With PET-MAD-S 1.6+D3(BJ) (machine-learned potential), we obtain for strontium hafnate [No. 160] a V/N of 13.8 A^3/atom.
With PET-MAD-S 1.6 (machine-learned potential), we obtain for Al1 As5 Ga2 In2 [No. 160] a V/N of 25.1 A^3/atom.
Calculations on Hf1 N3 Ti1 Zr1 [No. 44] with PBE yield a V/N of 11.2 A^3/atom.
With PBEsol, we obtain for Lu1 O7 Sc1 Si2 [No. 5] a V/N of 12.0 A^3/atom.
With SevenNet-l3i5 (machine-learned potential), we obtain for Cl2 Mg1 Na4 Te2 [No. 139] a V/N of 26.0 A^3/atom.
Calculations on Ag1 Pd2 Sn1 [No. 160] with PBEsol yield a V/N of 16.4 A^3/atom.
When unstrained BaPbO3 (Imma) is measured, the volume is 15.44 Å³/atom (diffraction). Calculations on BaPbO3 [Imma] (-1% uniaxial strain along [100]) with LDA yield a V/N of 15.4 A^3/atom.
Calculations on Cr1 O5 Sn1 [No. 6] with PET-OMAD-S (machine-learned potential) yield a V/N of 12.3 A^3/atom.
In experiments on Ag (Fm-3m), the volume is 17.06 Å³/atom (diffraction). Calculations on Ag [Im-3m] with PBEsol yield a V/N of 17.0 A^3/atom.
With PBEsol, we obtain for Hf1 O4 Sn1 [No. 166] a V/N of 10.8 A^3/atom.
With LDA, we obtain for InB5N3P3 [Amm2] a V/N of 12.9 A^3/atom.
Calculations on S4 Se2 Sn2 Ti1 [No. 164] (+0.8% biaxial strain in the (0001) plane) with PET-MAD-S 1.6+D3(BJ) (machine-learned potential) yield a V/N of 23.1 A^3/atom.
Calculations on As2Sb2Se3Te3 [Cm] (at 4.5 GPa) with PBE+D3(BJ) yield a V/N of 24.6 A^3/atom.
Calculations on Al1 In4 Sb5 [No. 160] with LAK yield a V/N of 36.1 A^3/atom.
With SevenNet-l3i5 (machine-learned potential), we obtain for MgScAlO4 [R3m] a V/N of 11.1 A^3/atom.
With r²SCAN, we obtain for S1 Se1 Sn1 [No. 160] a V/N of 25.4 A^3/atom.
With rigid-ion Morse (force field), we obtain for Al2 O6 Sr1 Zr1 [No. 155] a V/N of 10.4 A^3/atom.
With r²SCAN, we obtain for Ag2 As1 F1 In2 [No. 99] (at 10 GPa) a V/N of 17.8 A^3/atom.
Calculations on HZO [No. 166] with SevenNet-l3i5 (machine-learned potential) yield a V/N of 11.1 A^3/atom.
With PET-OMAD-S (machine-learned potential), we obtain for GaAl3N4 [P-43m] (+2% biaxial strain in the (001) plane) a V/N of 10.9 A^3/atom.
With EAM (force field), we obtain for Co1 Fe2 Ni1 [No. 8] (at 2.5 GPa) a V/N of 11.1 A^3/atom.
Calculations on C2 Si1 Ta1 Ti2 [No. 187] (-0.8% uniaxial strain along [11-20]) with r²SCAN yield a V/N of 12.2 A^3/atom.
With EAM (force field), we obtain for Fe8Co5Pd3 [Cmm2] (+1.5% biaxial strain in the (001) plane) (remark: doubtful: it relaxed to a cell whose proportions differ from the given one's by over 8%) a V/N of 12.2 A^3/atom.
Calculations on antiperovskite Ti3InC [Pm-3m] with PBE yield a V/N of 15.3 A^3/atom.